trigonal NiPtSe$_2$ (P$\bar{3}$m1) by TPSS -> DOS within ~0.2 eV of E$_F$ 0.661 states/eV per atom, mean Fermi speed 4.062 10⁵ m/s
Ca3Hf3Pb2C2 (P-4m2) by WC -> DOS within ~0.2 eV of E$_F$ 0.551 states/eV per atom
monoclinic PdNi$_3$Ge$_4$ (Pm), under uniaxial strain of -2.25% in the [001] direction, other dimensions fixed by PBE -> DOS within ~0.2 eV of E$_F$ 0.306 states/eV per atom, strain energy E$_s$ 4.236 meV per atom, uniaxial stress (+ tensile, − compressive) -4.228 GPa
orthorhombic InVO$_2$S$_2$ (Cmmm), with the lattice vectors of InTaO$_2$S$_2$ by LAK -> DOS within ~0.2 eV of E$_F$ 0.363 states/eV per atom
orthorhombic La$_2$Co$_3$ (Cmce), +2% [100] uniaxial strain by r²SCAN -> DOS within ~0.2 eV of E$_F$ 0.853 states/eV per atom, spin polarization near the Fermi level -20.75 %, maximum local spin moment 1.639 μB; vs experimental value: unstrained La2Co3 (Cmce): ordered moment = 0.35 μB (powder, for Co, neutron diffraction)
trigonal HfSnSe$_4$ (P$\bar{3}$m1), with the lattice vectors of HfTiSe$_4$ by LDA -> DOS within ~0.2 eV of E$_F$ 0.158 states/eV per atom
tetragonal HfCr$_2$N$_3$ (I4/mmm) by LDA -> DOS within ~0.2 eV of E$_F$ 0.484 states/eV per atom, spin polarization near the Fermi level 40.84 %, maximum local spin moment 2.582 μB
Fe3Cu3Se4 (Cm) by revTPSS -> DOS within ~0.2 eV of E$_F$ 0.652 states/eV per atom, spin polarization near the Fermi level 1.56 %, maximum local spin moment 2.404 μB
Mg3Cu5 (C222), -2% uniaxial strain along [001] by PBEsol -> DOS within ~0.2 eV of E$_F$ 0.305 states/eV per atom, strain energy E$_s$ 1.838 meV per atom, uniaxial stress (+ tensile, − compressive) -2.221 GPa
IrCu (Pm-3m) by PBEsol (remark: doubtful) -> DOS within ~0.2 eV of E$_F$ 1.542 states/eV per atom, maximum local spin moment 0.421 μB
trigonal CoNi$_2$Pd (P3m1) by LDA -> DOS within ~0.2 eV of E$_F$ 1.392 states/eV per atom, mean Fermi speed 2.458 10⁵ m/s, spin polarization near the Fermi level -74.81 %, maximum local spin moment 1.858 μB
NbWC2 (Pmmm), at 3 GPa by revPBE -> DOS within ~0.2 eV of E$_F$ 0.606 states/eV per atom, mean Fermi speed 4.740 10⁵ m/s
fcc silver by PBE -> DOS within ~0.2 eV of E$_F$ 0.274 states/eV per atom, mean Fermi speed 13.96 10⁵ m/s, shear modulus (VRH average) 27.52 GPa, modulus of elasticity (Hill average) 75.00 GPa, second-order elastic constant C$_{11}$ 110.8 GPa, second-order elastic constant C$_{12}$ 81.09 GPa; vs experimental value: shear modulus = 28 GPa (approximate), Young's modulus = 82.7 GPa (fcc), C11 = 122 GPa (fcc), C12 = 93 GPa (single crystal, 300 K)
gamma-platinum dibismuthide, biaxial ε$_∥$ = -3%, (0001) plane by r²SCAN -> DOS within ~0.2 eV of E$_F$ 0.316 states/eV per atom
NiB (Cmcm) by PBE -> DOS within ~0.2 eV of E$_F$ 0.285 states/eV per atom, mean Fermi speed 4.778 10⁵ m/s
orthorhombic ZrPtSi$_2$ (Pmn2$_1$), biaxial ε$_∥$ = -1.2%, (010) plane by vdW-DF-cx -> DOS within ~0.2 eV of E$_F$ 0.255 states/eV per atom
orthorhombic Ti$_3$Mo$_3$Al$_4$ (Amm2) by PBE -> DOS within ~0.2 eV of E$_F$ 0.430 states/eV per atom
rock-salt TiN (Fm-3m), -0.75% uniaxial strain along [110] by LDA -> DOS within ~0.2 eV of E$_F$ 0.385 states/eV per atom, mean Fermi speed 7.547 10⁵ m/s, strain energy E$_s$ 0.787 meV per atom, uniaxial stress (+ tensile, − compressive) -3.732 GPa
trigonal Hg$_3$Te$_2$S (P$\bar{3}$m1) by r²SCAN (remark: doubtful) -> DOS within ~0.2 eV of E$_F$ 0.441 states/eV per atom
trigonal Hf$_2$CrN$_3$ (P$\bar{3}$m1), biaxial ε$_∥$ = +4.5%, (0001) plane by PBE -> DOS within ~0.2 eV of E$_F$ 0.381 states/eV per atom, maximum local spin moment 1.626 μB, strain energy E$_s$ 59.85 meV per atom, mean in-plane stress σ$_∥$ (positive = tensile) 18.45 GPa
orthorhombic RuNiCu (Fmm2), under 5 GPa pressure by PBE -> DOS within ~0.2 eV of E$_F$ 1.395 states/eV per atom, mean Fermi speed 2.660 10⁵ m/s
rhombohedral Fe$_2$RuNi (R$\bar{3}$m), with the lattice vectors of Fe$_2$CoNi by PBEsol (remark: doubtful) -> DOS within ~0.2 eV of E$_F$ 1.354 states/eV per atom, spin polarization near the Fermi level 4.15 %
Fe2MnNiB4 (Pm) by PBE -> DOS within ~0.2 eV of E$_F$ 0.385 states/eV per atom, spin polarization near the Fermi level -42.90 %, maximum local spin moment 1.724 μB
hexagonal ordered Ti$_{0.75}$Hf$_{0.25}$ (P6$_3$/mmc) by PBE -> DOS within ~0.2 eV of E$_F$ 1.087 states/eV per atom